First-principles data

crystal, symmetry, system, theory, average volume per atom [Å³ per atom], experiment
Ta₄Al₃, "P6/mmm, hexagonal", -, DFT (PBEsol), 16.3, -
copper germanium sulfide, "Imm2, orthorhombic", -, hybrid DFT (HSE06), 18.6, -
CaAu₂In₂, "I4/mmm, tetragonal", -, DFT (r2SCAN), 23.7, -
Cu3Au-type NbIr₃, -, +3% uniaxial strain along [110], r2SCAN+D3(BJ)-ATM, 15.0, unstrained NbIr3 (Pm-3m): volume = 14.72 Å³/atom (diffraction)
Hf₃Se₄Te₂, "P-3m1, trigonal", -, SCAN+rVV10, 26.8, -
ordered Mg₀.₂₅Zn₀.₇₅S₀.₅Te₀.₅, "Pm, monoclinic", -, HISS+SOC, 24.6, -
Na2PbSb2, Ibam, -, DFT (r2SCAN), 34.8, -
Ni2Cu3, P-3m1, -, MACE-MPA-0 (machine-learned potential), 13.1, -